crystal  symmetry  measured  functional  result
MgMn3Ru3As4  P-6m2  -  r2SCAN  computed band gap 0.00 eV
CaAu2ZnGa2  P-3m1  -  r2SCAN  permittivity at 633 nm (ε1) -2.9; permittivity at 633 nm (ε2) 23
Ba3CaIrO6  R-3c  -  r2SCAN  magnetic moment 0.09 μB per atom
Y5Ge4  Cmce  Y5Ge4 (Pnma): volume = 24.04 Å³/atom (298 K, diffraction)  r2SCAN  volume 24.4 Å³ per atom
Na4Y3TiS8  R-3m  -  r2SCAN  nearest neighbours (Ti–S) 2.59 Å; nearest neighbours (Y–S) 2.72 Å; nearest neighbours (Na–S) 2.86 Å
BaMg2CoGa  P4/mmm  -  r2SCAN  electrons per atom (filled shells, Ba 5p) 6.0; band centre from the Fermi level (filled shells, Ba 5p) -13.92 eV; electrons per atom (filled shells, Co 3d) 8.1; band centre from the Fermi level (filled shells, Co 3d) -1.78 eV; electrons per atom (filled shells, Ga 4s) 1.6; band centre from the Fermi level (filled shells, Ga 4s) -5.92 eV
lanthanum silver oxysulfide  P4bm  -  r2SCAN  elastic constant (C11) 148 GPa; elastic constant (C12) 56.2 GPa; elastic constant (C13) 50.3 GPa; elastic constant (C33) 92.6 GPa; elastic constant (C44) 12.5 GPa; elastic constant (C66) 51.5 GPa
Rh7Pt2  P-31m  -  r2SCAN  plasma frequency 7.83 eV; rms Fermi velocity 4.88 ×10⁵ m/s; resistivity times mean free path 4.21 ×10⁻¹⁶ Ω m²; lowest plasma frequency 7.53 eV; highest plasma frequency 7.97 eV; resistivity times mean free path along best axis 4.11 ×10⁻¹⁶ Ω m²
ThSnI6  P-31c  -  r2SCAN+rVV10  bulk modulus 19 GPa
Hf4PdZn  Cmmm  -  r2SCAN  interband ε2 (0.5 eV) 58; interband ε2 (0.75 eV) 49; interband ε2 (1 eV) 40; interband ε2 (1.25 eV) 30; interband ε2 (1.5 eV) 24; interband ε2 (2 eV) 22
Cs2VH4F10  P21/c  -  r2SCAN+U  mean Bader basin volume (Cs) 34.8 Å³; mean Bader basin volume (V) 6.4 Å³; mean Bader basin volume (H) 1.0 Å³; mean Bader basin volume (F) 16.7 Å³
Zr5In3Ga  P63/mcm  -  r2SCAN  nearest neighbours (Zr–Ga) 2.73 Å; nearest neighbours (Zr–Zr) 2.96 Å; nearest neighbours (Zr–In) 2.98 Å
NaTl5I6  C2/m  -  r2SCAN+rVV10  electron density of states mass 0.64 m_e; effective density of conduction states at 300 K 1.3e+19 per cm³; distance to the next conduction band 0.68 eV; hole mass 0.76 m_e; hole density of states mass 0.95 m_e; effective density of valence states at 300 K 2.3e+19 per cm³
MgCr2Se4  Fd-3m  -  r2SCAN  other spins edge below the valence band top 0.11 eV; other spins edge above the conduction band bottom 0.59 eV
Mn2Fe2NiIrGa2  P-4m2  -  r2SCAN  formation energy -0.23 eV per atom
K3Bi2PuTe6  C2/m  -  r2SCAN+rVV10  electrons per atom (filled shells, Pu 5f) 5.3; band centre from the valence band top (filled shells, Pu 5f) -0.54 eV; electrons per atom (filled shells, Te 5s) 1.8; band centre from the valence band top (filled shells, Te 5s) -10.17 eV; electrons per atom (filled shells, Te 5p) 4.7; band centre from the valence band top (filled shells, Te 5p) -1.69 eV